Task: estimate the HSE06@PBE result for an ultrathin sheet of Bi2Br3I3 (uniaxially strained in-plane by +4.8%, normal to a shortest lattice vector).
Answer: calculated Eg (direct) 3.507 eV

Task: estimate the HSE06@PBE result for orthorhombic BrCl5Cs2Sn2 (space group Cmmm).
Answer: calculated Eg (direct) 0.987 eV

Task: estimate the GW (G0W0@PBE) result for rhombohedral MgGeN2 (magnesium germanium nitride) (space group R-3m) (under uniaxial strain of +1.6% in the [0001] direction).
Answer: calculated Eg (direct) 3.742 eV
When MgGeN2 (Pna21) is measured, the band gap is 4.28 eV (film, optical transmittance).

Q: What does r2SCANh give for hexagonal BaO9Si3Ti (space group P-6c2) ((10-10) biaxial strain, ε = +1%)?
A: The calculated Eg (direct) is 4.613 eV.

Task: estimate the PBE0 result for trigonal SeSn3Te2 (space group P-3m1) (remark: doubtful: the run may have ended in a false, metastable or unconverged electronic or spin state).
Answer: calculated Eg (direct) 0.269 eV

Task: estimate the GLLB-SC result for cubic Ba2O6SnTi (space group Fm-3m) ((110) biaxial strain, ε = +2.25%).
Answer: calculated Eg (direct) 4.410 eV

Task: estimate the HSE06@PBE result for monoclinic Bi2Ge2Te5 (space group Cm) (biaxially strained by -2.4% in the (001) plane, cell otherwise fixed) (remark: doubtful: the k-points may have missed a band edge, or a crossing of bands).
Answer: calculated Eg (direct) 0.469 eV

Q: What does B3LYP give for cubic indium mononitride?
A: The calculated Eg (direct) is 0.674 eV.
Experiment gives InN (F-43m) a band gap of 0.61 eV (zincblende, direct).

Task: estimate the GLLB-SC result for Al2Ga2P3As (space group Pm).
Answer: calculated Eg (direct) 2.275 eV

Q: What does DFT (PBE) give for PbHg4S5 (space group Imm2) (+1% biaxial strain in the (100) plane)?
A: The calculated Eg (direct) is 0.812 eV.

Q: What does HSE06 hybrid DFT give for rhombohedral Al2As3Ga2Sb (space group R3m)?
A: The calculated Eg (direct) is 0.491 eV.

Q: What does TASK give for In2AlAs2Sb (space group Imm2) (-2% uniaxial strain along [001])?
A: The calculated Eg (direct) is 1.271 eV.

Task: estimate the r2SCAN+D3(BJ) result for monoclinic AlGaIn2N4 (space group Cm) (under uniaxial strain of +2.25% in the [100] direction).
Answer: calculated Eg (direct) 1.005 eV

Task: estimate the PW91 result for rhombohedral CdSe2Zn (space group R3m) ((0001) biaxial strain, ε = +3%).
Answer: calculated Eg (direct) 0.673 eV
When unstrained CdSe2Zn (alloy, F-43m) is measured, the band gap is 2.1 eV (experimental value quoted from Adachi's 2009 compilation).

Task: estimate the B3LYP result for TiSiO4 (space group F-43m).
Answer: calculated Eg (direct) 6.318 eV

Q: What does LAK give for trigonal GaN3Y2 (space group P3m1)?
A: The calculated Eg (direct) is 2.101 eV.

Task: estimate the DFT (PBE) result for HfTiO4 (space group P-4m2) (on the lattice of HfSnO4).
Answer: calculated Eg (direct) 2.305 eV

Task: estimate the r2SCAN meta-GGA result for antifluorite K2PtCl6 (space group Fm-3m).
Answer: calculated Eg (direct) 2.064 eV

Q: What does PBE0 give for monoclinic Cl6LuY (space group C2)?
A: The calculated Eg (direct) is 6.909 eV.

Q: What does DFT (PBE) give for rhombohedral Pb7S4Se3 (space group R-3m) (R-3m ordered phase, 43% dissimilar pairs)?
A: The calculated Eg (direct) is 0.584 eV.

Task: estimate the PBE0 result for orthorhombic BaO6SnSrTi (space group Pmm2).
Answer: calculated Eg (direct) 5.665 eV

Task: estimate the GW (G0W0@PBEsol) result for trigonal tellurium (space group P3221).
Answer: calculated Eg (direct) 0.455 eV
Experiment gives it a band gap of 0.33 eV (298 K).

Task: estimate the PBE0 result for tetragonal GeSiSn2 (space group P-4m2) (under uniaxial strain of +1% in the [110] direction).
Answer: calculated Eg (direct) 1.174 eV

Task: estimate the HSE06@PBE result for zinc-blende ZnS (space group F-43m).
Answer: calculated Eg (direct) 3.141 eV
When it is measured, the band gap is 3.8 eV (sphalerite, p-type).